Task: estimate the DFT (PBEsol) result for B2Os2Th (No. 70) ((010) in-plane biaxial strain of +0.5%).
Answer: electronic density of states near the Fermi level (within about 0.2 eV) 0.308 states/eV per atom, ΔE vs. the undeformed cell 0.911 meV atom⁻¹ and mean in-plane normal stress in the tension-positive convention 1.960 GPa

Q: What does DFT-LDA give for anhydrite (CaO4S) ((010) in-plane biaxial strain of -3%)?
A: The average volume per atom is 11.7 Å³/atom.
In the lab, unstrained CaO4S (Cmcm) shows a volume of 12.71 Å³/atom (diffraction).

Task: estimate the HSE06@PBE result for GeSi2O6 (C222) (-2.4% biaxial strain in the (001) plane).
Answer: theoretical electronic band gap 6.52 eV

Q: What does r2SCAN meta-GGA give for Al2LaO6Sc (No. 155)?
A: The harmonic average of the effective mass of holes over crystal directions is 1.019 m₀.